First-principles data

At the r2SCAN meta-GGA level, Ba2Cu2CoO2S2 in I4/mmm shows a maximum magnetic moment on an individual atom of 2.37 Bohr magnetons and a magnetization of 0.00 T. Experimentally, it has an ordered moment of 4.5 μB (for Co, 5 K, powder neutron diffraction).

At the r2SCAN meta-GGA level, MgH(BH4) in I212121 shows a theoretical density of 0.85 g/cm³, a formation energy ΔE_cp relative to the most competing phases of 22 meV/atom and a cohesive energy of 3.03 eV/atom.

According to r2SCAN+rVV10, Fe4 H10 Mg7 O18 in #164 has a theoretical density of 3.26 g/cm³, a formation energy ΔE_cp relative to the most competing phases of 40 meV/atom and a cohesive energy of 4.69 eV/atom.

At the GW (G₀W₀@r2SCAN) level, I6 Pd1 Pt2 in #2 (start: r²SCAN) shows a theoretical E_gap of 1.40 eV.

According to r2SCAN meta-GGA, Al4 Ca1 La1 in #216 has a rigidity modulus of 41 GPa and a tensile modulus of 102 GPa.

At the DD-r2SCANH with spin-orbit coupling level, Na2 O12 P4 Pb1 in #140 shows a difference between the lowest direct and fundamental band gaps (E_dir − E_g) in DD-r2SCANH of 0.00 eV.

At the r2SCAN meta-GGA level, Be2 Pd1 S3 in #131 shows a theoretical density of 3.85 g/cm³, a formation energy ΔE_cp relative to the most competing phases of 22 meV/atom and a cohesive energy of 4.38 eV/atom.

According to r2SCAN meta-GGA, H1 S1 Si1 in #43 (non-spin-polarized) has a ΔE_f of -0.35 eV/atom.

At the r2SCAN meta-GGA level, Ge1 Ir1 Mn1 in #129 shows a ΔE_f of -0.36 eV/atom.

According to r2SCAN meta-GGA, Au1 Tl3 in #221 has a theoretical density of 12.64 g/cm³, a formation energy ΔE_cp relative to the most competing phases of 108 meV/atom, a cohesive energy of 2.35 eV/atom and an electronic density of states at the Fermi level N(E_F) of 0.54 per eV per atom.

According to r2SCAN meta-GGA, Al2 Zn1 Zr1 in #131 has a theoretical density of 5.23 g/cm³, a formation energy ΔE_cp relative to the most competing phases of -18 meV/atom, a cohesive energy of 4.10 eV/atom and an electronic density of states at the Fermi level N(E_F) of 0.24 per eV per atom.

At the r2SCAN+rVV10 level, Br1 Cl1 Ir2 Se2 in #25 shows a cell volume per atom of 22.1 Å³ per atom.

According to r2SCAN meta-GGA, Al3 Os1 in #194 has a theoretical density of 7.31 g/cm³, a formation energy ΔE_cp relative to the most competing phases of 5 meV/atom, a cohesive energy of 5.24 eV/atom and an electronic density of states at the Fermi level N(E_F) of 0.24 per eV per atom.

At the r2SCAN+rVV10 level, KCu4As2 in R-3m shows a ΔE_f of -0.22 eV/atom.

According to r2SCAN meta-GGA, OsRhAl2 in I4/mmm has a bulk modulus B_0 of 235 GPa.

According to r2SCAN meta-GGA, O4 Pb2 Th1 in #139 has a theoretical density of 9.16 g/cm³, a formation energy ΔE_cp relative to the most competing phases of 33 meV/atom and a cohesive energy of 5.75 eV/atom.